Computed values

- FeYC2 in P4/nmm: HSE03 magnetic moment 0.41 μB per atom
- Co2CuAl in P4/mmm: GGA-PBEsol magnetic moment 0.47 μB per atom
- Heusler GaNi2Fe, parallel magnetic moments: optB86b-vdW magnetic moment 0.79 μB per atom; vs measured: GaNi2Fe (orthorhombic martensite): saturation moment per atom = 0.792 μB (5 K)
- Cr2BiTe6 in P-31m, spins ferromagnetic: HSE06 magnetic moment 0.52 μB per atom
- Fe2Pt3Ni2 in Cm: GGA-PBEsol magnetic moment 1.14 μB per atom
- vanadium(II) selenide (VSe) in Cmcm, +3% uniaxial deformation along [010], cell otherwise fixed: GGA-PBEsol magnetic moment 0.00 μB per atom
- ZnRhCa2O6 in C2/m, under 2.5 GPa pressure: LAK magnetic moment 0.30 μB per atom
- RuMnCaSi2 in I-4m2, 120° spin spiral: r²SCAN magnetic moment 0.00 μB per atom
- manganese(II) selenate (MnSeO4) in Cmcm: HSE06 magnetic moment 0.83 μB per atom
- CoMnB2 in Pmc21, under 6 GPa pressure: PBEsol+SOC magnetic moment 0.49 μB per atom; vs measured: Co0.5Mn0.5B (alloy, Pnma) at ambient pressure: saturation moment per atom = 0.4245 μB (VSM)
- UPS in I4/mmm: HISS magnetic moment 0.67 μB per atom; vs measured: UPS (P4/nmm): saturation moment per atom = 0.3433 μB (single crystal, 20 K, vibrating-sample magnetometry)
- Fe2Co7 in P-31m: OFR2 magnetic moment 1.87 μB per atom